Simulation summary

- (010) monoclinic ordered PdGe₀.₅Si₀.₅ surface (space group P2₁/m), 3.5 Å slab: DFT (PBEsol) density of states within about 0.2 eV of the Fermi energy 0.534 states/eV per atom
- trigonal ordered MoS₁.₅Se₀.₅ (space group P3m1): PBE+D3(BJ) calculated largest energy gap near the Fermi level 0.691 eV, calculated ε(lowest unoccupied) − ε(highest occupied) 0.691 eV; vs expt.: MoS1.5Se0.5 (alloy, P63/mmc): optical gap 1.79 eV (1 layer, photoluminescence)
- rucklidgeite (PbBi₂Te₄), two-dimensional crystal, 2 layers thick: hybrid DFT (HSE06) calculated band-gap energy 1.08 eV; vs expt.: PbBi2Te4 (R-3m): band gap 0.23 eV (an indirect gap, at 17 K, by angle-resolved photoemission, on a single crystal)
- (100) monoclinic ordered PbSe₀.₈Te₀.₂ surface (space group C2/m), 6.3 Å slab: DFT (PBE) (remark: doubtful: it includes the strain energy of another functional's geometry) specific surface energy 0.43 J m-2
- Ag, film with its surfaces parallel to the (001) planes, approximately 8 Å thick, with Co on the outermost Ag sites: DFT (LDA) total magnetic moment per atom 0.93 μB/atom
- monoclinic Br3 Cs2 Ge2 I3 (space group Cm): DFT (PBEsol) unit-cell parameter a 8.136 Å, b-axis length 8.083 Å, c-axis length 11.40 Å
- trigonal Ga1 Li1 S2 (space group P3̄m1), Br_S center, 1 out of 18: rSCAN (remark: doubtful: it includes the strain energy of another functional's geometry) ΔE_sub 0.51 eV
- NbMo (space group Cmmm), (100) surface, 6.5 Å film: DFT (PBEsol) (remark: doubtful: it includes the strain energy of another functional's geometry) specific surface energy 3.45 J m-2
- orthorhombic N2 V1 W1 (space group Pmm2): DFT (PBE) density of states within about 0.4 eV of the Fermi energy 0.464 states/eV per atom, Voigt–Reuss–Hill shear modulus 225.1 GPa, isotropic Young's modulus in the Voigt–Reuss–Hill (VRH) scheme 555.6 GPa, isotropic Poisson ratio (VRH) 0.234
- zincblende Sn₀.₅Si₀.₅, B_Sn center, 1 out of 16: PBE+D3 calculated largest energy gap near the Fermi level 0.428 eV, calculated ε(lowest unoccupied) − ε(highest occupied) 0.000 eV
- orthorhombic Al1 B2 N3 (space group Cmc2₁): DFT (PBEsol) cell volume per atom 7.2 Å3/atom
- orthorhombic Cu1 O3 Si1 (space group Pmma), two-dimensional crystal, 2 layers thick: PBE+D3(BJ) (remark: not the ground state) conduction band minimum below the vacuum level 5.68 eV
- monoclinic ordered Sn₀.₃₇₅Si₀.₆₂₅ (space group Pm): DFT (PBE) formation enthalpy 0.16 eV per atom
- orthorhombic Hf1 Mo2 Si6 (space group C222): DFT (PBEsol) cell volume per atom 14.1 Å3/atom
- monoclinic La3 Lu1 O6 (space group Cm): DFT (LDA) electron effective mass m* 1.40 mₑ
- CdSe (space group Fm-3m): DFT (PBEsol) cell volume per atom 22.4 Å3/atom; vs expt.: CdSe (P63mc): volume 28.05 Å³/atom (diffraction)
- orthorhombic C5 Hf2 Ta3 (space group Immm), Ta_Hf[0] center, 30-site supercell: DFT (PBEsol) density of states within about 0.4 eV of the Fermi energy 0.280 states/eV per atom
- monoclinic Al2 As1 In2 P2 Sb1 (space group Pm): DFT (PBEsol) formation enthalpy -0.23 eV per atom
- tetragonal Ba1 O4 Ru1 Sr1 (space group I4mm): MACE-MPA-0 (machine-learned potential) lowest Γ-point phonon frequency excluding acoustic modes (imaginary reported as negative) 88.67 cm^-1
- (100) monoclinic Co1 Ni1 Si2 surface (space group P2₁), 13.2 Å slab: DFT (PBE) work function 4.93 eV
- Na4SiGeO6 (space group Cm): MACE-MPA-0 (machine-learned potential) formation enthalpy -2.21 eV per atom
- Al5 Ga1 Se4 Te2, two-dimensional crystal: DFT (LDA) (remark: doubtful) electron effective mass m* 0.47 mₑ
- L12 Ag₃In, Pb_In center, 1 out of 8: DFT (PBEsol) unit-cell parameter a 4.155 Å, avg. dopant–NN distance (12 neighbors) 2.985 Å, volume change per atom 1.251 %
- trigonal ordered In₀.₅Ga₀.₅Se (space group P3̄m1), two-dimensional crystal, layer number N = 1: r²SCAN+D3(BJ) (remark: doubtful) conduction band minimum below the vacuum level 4.28 eV
- trigonal As1 Ga1 In2 P2 (space group P3m1), Ge_As center, 1 out of 4: HSEsol calculated largest energy gap near the Fermi level 0.712 eV, calculated ε(lowest unoccupied) − ε(highest occupied) 0.000 eV
- tetragonal Si1 V1 Zr1 (space group P4/nmm): DFT (PBE) cell volume per atom 16.4 Å3/atom; vs expt.: volume 16.41 Å³/atom (diffraction)
- rhombohedral ordered AlP₀.₅As₀.₅ (space group R3m), P_As[0] center, biaxially strained by +4.5% in the (0001) plane ({111} in cubic notation), cell of 28 atoms: DFT (PBEsol) average displacement of first-nearest-neighbor atoms away from the defect site -0.065 Å, maximum host-atom displacement 0.066 Å
- SiO2 (space group P1), neutral O vacancy (site 7 of 8), 24-atom cell, Si-rich: SCAN (remark: doubtful: it includes the strain energy of another functional's geometry) formation energy E_f 1.52 eV
- K2NaCl3 (space group I4/mmm), (110) surface, 9.3 Å film: DFT (PBE) conduction band minimum below the vacuum level 1.43 eV
- Au2 In1 Sc1, film with its surfaces parallel to the (110) planes, approximately 7 Å thick, with Pd on the outermost Au sites: DFT (PBEsol) work function 4.05 eV
- TiNbGe2Si2 (space group C2), (100) surface, 4.3 Å film: DFT (PBEsol) (remark: doubtful: the k-mesh, or the interpolation on it, may be too coarse) density of states within about 0.2 eV of the Fermi energy 0.517 states/eV per atom
- (010) orthorhombic PtSi surface, 5.4 Å slab: optB88-vdW (remark: doubtful: it includes the strain energy of another functional's geometry) specific surface energy 1.59 J m-2